DFT results

compound; space group; system; experiment; method; remark; result
Ge3Zr2TiO9; Amm2; -; -; r2SCAN+rVV10; doubtful: it includes the strain energy of another functional's geometry; ΔH_f -2.48 eV/atom
GeSi3; P-4m2; -; -; GW (G₀W₀@PBE); -; calculated minimum direct band gap 1.114 eV
VFe2Al; Fm-3m; (110) biaxial strain, ε = +2%; -; GGA-PBE; -; lowest optical-branch frequency at the BZ center (negative for an imaginary mode) 211.7 cm^-1
LaLuY2O6; I-42m; -; -; DFT-LDA; doubtful: it includes the strain energy of another functional's geometry; ΔH_f -3.55 eV/atom
Cd3ZnS3Se; Pm; +1.5% strain applied along the [010] axis; -; Stillinger-Weber (force field); -; average volume per atom 24.5 Å^3/atom
Sr2HfFeO6; Fm-3m; -0.8% biaxial strain in the (001) plane; -; r2SCAN meta-GGA; doubtful; net spin moment 0.20 μ_B/atom
NiFe; C2/m; (100) biaxial strain, ε = +1.5%; unstrained NiFe (alloy, Fm-3m): ordered moment = 2.6 μB (for Fe, neutron diffuse scattering); DFT-LDA; -; "near-Fermi-level density of states (DOS, window half-width ≈ 0.2 eV) 0.898 states/eV per atom; mean Fermi velocity ⟨v_F⟩ 2.949 10⁵ m/s; spin polarization near the Fermi level -62.32 %; highest spin moment of any atom 2.650 μ_B"
TaNbTe8; P422; -; -; PET-OMat-S (machine-learned potential); without LO-TO splitting; ω_max(Γ) 212 cm^-1
ZrPtS4; P2/m; uniaxial strain ∥ [001]: +3%, transverse dimensions constant; -; GW (G₀W₀@PBE); -; calculated minimum direct band gap 1.423 eV
CoSnH3; Cmcm; at 4 GPa; -; r2SCAN+rVV10; -; average volume per atom 9.4 Å^3/atom
HfTaN2; P-6m2; at the lattice parameters of HfWN2; -; PET-OMat-S (machine-learned potential); -; lowest optical-branch frequency at the BZ center (negative for an imaginary mode) 128.1 cm^-1
CsFe2SiAs; I4mm; -; -; GGA-PBEsol; -; "near-Fermi-level density of states (DOS, window half-width ≈ 0.2 eV) 0.842 states/eV per atom; spin polarization near the Fermi level -67.12 %; highest spin moment of any atom 1.338 μ_B"
Ti5NbC3N3; Cm; uniaxial strain ∥ [100]: -2.4%, transverse dimensions constant; -; GFN1-xTB (tight binding); -; "E_strain 6.830 meV/atom; uniaxial stress (tension positive) -10.77 GPa"
B2 rubidium bromide; -; uniaxial strain ∥ [110]: +2.25%, transverse dimensions constant; RbBr (Fm-3m): highest zone-centre phonon = 88 cm⁻¹ (film, far-infrared transmission); GGA-PBEsol; without LO-TO splitting; ω_max(Γ) 76 cm^-1
PbSi4C5; R3m; -; -; GFN1-xTB (tight binding); -; hole conductivity effective mass (directional harmonic mean) 1.557 mₑ
GaNbSe4; P2/m; -0.8% biaxial strain in the (100) plane; -; GGA-PBEsol; -; near-Fermi-level density of states (DOS, window half-width ≈ 0.2 eV) 0.339 states/eV per atom